formula & symmetry & case & lab value & method & result \\
\hline
Li$_4$Fe$_3$VO$_8$ & R$\bar{3}$m, No. 166 & - & - & r²SCAN+U & maximum atomic magnetic moment μ$_{max}$ 3.98 μB; magnetisation μ$_{0M}$ 1.04 T; energy of the lowest non-ferromagnetic order relative to the ferromagnetic state -54 meV per magnetic atom \\
Cs5AuAs2 & R-3m & - & - & hybrid DFT (HSE06) & calculated min. direct gap 1.78 eV \\
CsCrF$_3$ & P4/mmm, No. 123 & - & - & r²SCAN+U & formation energy per atom -2.81 eV per atom \\
NiSe$_2$I$_2$Br$_4$ & P$\bar{1}$, No. 2 & - & - & hybrid DFT (HSE06) & calculated E$_{gap}$ 2.08 eV \\
zircon-type ZrSiO$_4$ & - & - & shear modulus = 108.92 GPa (zircon, single crystal, 298 K, Hill average from single-crystal elastic constants, ultrasonic pulse), Young's modulus = 210 GPa (zircon) & r²SCAN+rVV10 & shear elastic modulus 108 GPa; modulus of elasticity in tension 279 GPa \\
HS2O3Cl3 & P1 & - & - & r²SCAN+rVV10 & mass per unit volume 2.11 g/cm3; energy above the convex hull of competing phases 233 meV/atom; cohesive energy per atom 2.95 eV per atom \\
BaAg$_2$Ge$_2$ & P4/nmm, No. 129 & - & - & DFT (r2SCAN) & formation energy per atom -0.28 eV per atom \\
RhO(OH) & Cmc21 & no spin & - & r²SCAN+U+rVV10 & mass per unit volume 6.06 g/cm3 \\
CuSi2P3 & Imm2 & - & - & DFT (r2SCAN) & compression modulus 105 GPa \\
Li$_3$CoS$_4$ & P$\bar{4}$3m, No. 215 & - & - & r²SCAN+rVV10 & net magnetic moment μ 0.00 μ_B/atom \\
La$_2$CdSb$_4$ & P$\bar{4}$m2, No. 115 & - & - & r²SCAN+rVV10 & net magnetic moment μ 0.00 μ_B/atom \\
CsTaSe$_3$ & Cmc2$_1$, No. 36 & - & - & hybrid DFT (HSE06) & calculated E$_{gap}$ 0.52 eV \\
Be2ScF7 & R-3 & - & - & DFT (r2SCAN) & V/N 15.4 A^3/atom \\
KNbWO$_6$ & Ima2, No. 46 & - & - & r²SCAN+rVV10 & net magnetic moment μ 0.00 μ_B/atom \\
SrCaF$_4$ & R$\bar{3}$m, No. 166 & gap: HSE06, wavelength: 589, thickness: 500 & - & r²SCAN with independent particles and HSE06's gap & high-frequency dielectric constant ε$_∞$ in the independent-particle approximation 2.14 \\
LaFe$_2$P$_2$ & I4/mmm, No. 139 & - & - & DFT (r2SCAN) & formation energy per atom -0.92 eV per atom \\
CaSeO$_3$ & P4$_1$, No. 76 & - & - & DFT (r2SCAN) & calculated E$_{gap}$ 4.46 eV \\
Li$_7$Mn$_3$O$_3$F$_7$ & P4/mmm, No. 123 & - & - & r²SCAN+U & formation energy per atom -2.78 eV per atom \\
Na$_2$AuAs & P3$_1$21, No. 152 & - & - & r²SCAN with spin-orbit coupling & r2SCAN valence-band split-off energy 0.121 eV; valence-band-edge spin splitting calculated with r²SCAN 10 meV; valence-band-edge Rashba constant calculated with r²SCAN 0.17 eV Å; fraction of the valence-band-edge spin texture along a single axis (r2SCAN) 98 %; overall single-axis fraction of the VBM spin texture (r2SCAN) 98 % \\
Na$_2$Mg$_3$C$_6$Cl$_8$ & P$\bar{3}$m1, No. 164 & - & - & r²SCAN+rVV10 & formation energy per atom -1.49 eV per atom \\
NiPtZn$_2$ & Pnma, No. 62 & - & - & r²SCAN+rVV10 & formation energy per atom -0.41 eV per atom \\
LaTaO$_4$ & I4$_1$/a, No. 88 & - & - & HSE06 with spin-orbit coupling & offset of the smallest direct gap above the band gap from the HSE06 hybrid functional with spin-orbit interaction 0.19 eV \\
Li$_2$Mn$_5$Al$_5$ & P4/mmm, No. 123 & - & - & DFT (r2SCAN) & net magnetic moment μ 0.31 μ_B/atom \\
Zr$_3$Os$_3$Si$_2$B & P$\bar{6}$2m, No. 189 & - & - & DFT (r2SCAN) & mass per unit volume 11.19 g/cm3; energy above the convex hull of competing phases 37 meV/atom; cohesive energy per atom 7.15 eV per atom; DOS at E$_F$ 0.38 per eV per atom \\
Ni$_2$PdBr$_6$ & P$\bar{3}$1m, No. 162 & - & - & r²SCAN+rVV10 & maximum atomic magnetic moment μ$_{max}$ 1.54 μB; magnetisation μ$_{0M}$ 0.00 T; energy of the lowest non-ferromagnetic order relative to the ferromagnetic state -11 meV per magnetic atom \\
Li$_3$VO$_4$ & I$\bar{4}$2m, No. 121 & - & - & r²SCAN+D3 & formation energy per atom -2.56 eV per atom \\
Li5BiI4 & C2/m & - & - & r²SCAN+D4 & V/N 27.0 A^3/atom \\
tetragonal CsPb$_2$Cl$_5$ & - & - & - & DFT-PBE & net magnetic moment μ 0.00 μ_B/atom \\
orthorhombic GeS & - & - & smallest direct gap = 1.59 eV (single crystal, 295 K, photoreflectance) & hybrid DFT (HSE06) & calculated min. direct gap 0.69 eV \\
Mn$_3$PtC & P4/mmm, No. 123 & - & - & DFT (r2SCAN) & V/N 12.7 A^3/atom \\
RbHgF$_4$ & Cmmm, No. 65 & - & - & DFT (r2SCAN) & V/N 18.0 A^3/atom \\
Cs$_2$KGaF$_6$ & Fm$\bar{3}$m, No. 225 & - & - & hybrid DFT (HSE06) & calculated E$_{gap}$ 8.86 eV \\